Calculated properties

crystal	symmetry	theory	remark	result	lab value
NbGe2	Fddd	DFT (r2SCAN)	-	enthalpy of formation -0.29 eV/atom	NbGe2 (P6222): formation enthalpy -20.8 kcal/mol (298 K)
cubic Ir4Ba3Ge4	I-43m	phonons alone in PBEsol, at 300 K	-	electron MFP at 300 K 3.4 nm	-
IrBeSi	F-43m	DFT (r2SCAN)	-	enthalpy of formation -0.41 eV/atom	-
orthorhombic Zn2CaAsP	Pnma	DFT (r2SCAN)	-	electron band mass 0.35 mₑ	-
3R-Ta2CS2	R-3m	r²SCAN+rVV10	-	magnetic moment per atom 0.00 μB/atom	-
orthorhombic Pd5ScH2	Cmmm	DFT (r2SCAN)	-	electrical resistivity due to phonon scattering at 300 K in the direction of highest conductivity, calculated with r²SCAN 19.30 μΩ cm; ρ_max/ρ_min over crystal directions in r2SCAN 1.96; Ziman resistivity ρe-ph at T = 77 K (r²SCAN) 2.32 μΩ cm; phonon-limited temperature coefficient of resistivity α (300 K) 0.434 % per K; Drude mean free time of electrons at 300 K from the r2SCAN functional 12.3 fs; Drude plasma frequency calculated with r2SCAN 4.01 eV	-
CaAl	Pm-3m	DFT (r2SCAN)	-	photon-energy span of the hyperbolic band 0.00 eV; lowest plasma energy Ep over electric-field directions 5.98 eV	-
orthorhombic Li2NaCl3	Cmc21	DFT (r2SCAN)	-	calculated density 1.74 g cm⁻³; energy above the convex hull of competing phases 33 meV atom⁻¹; cohesive energy per atom 3.40 eV/atom	-
trigonal MgSr6H12Br2	P-3	DFT (r2SCAN)	without LO-TO splitting	highest-frequency Γ mode without LO–TO splitting 1116 1/cm	-
NbC	P63/mmc	linear response in PBEsol	-	electron-phonon coupling parameter λel-ph 0.76	NbC (rocksalt, Fm-3m): electron–phonon coupling constant 0.848 (single crystal, by McMillan's formula, resistivity and susceptibility with McMillan equation)
trigonal PbPtRhSb	P3m1	linear response in PBEsol	-	electron-phonon coupling parameter λel-ph 0.57	-
hexagonal BeCe2Si3	P-6m2	DFT (PBE)	-	enthalpy of formation -0.61 eV/atom	-
Cs2HfO3	Cmcm	DFT (r2SCAN)	-	static dielectric constant κ 12.5	-
monoclinic BeBaSiO4	Cm	r²SCAN, of the electrons alone, at long wavelengths	-	index of refraction 1.680; optical birefringence 0.025	-
Ta2MoTc	Fm-3m	DFT (r2SCAN)	-	enthalpy of formation -0.39 eV/atom	-
hexagonal Al4GaW	P6322	DFT (r2SCAN)	-	lowest formation energy of an AB + BA antisite defect pair -0.06 eV	-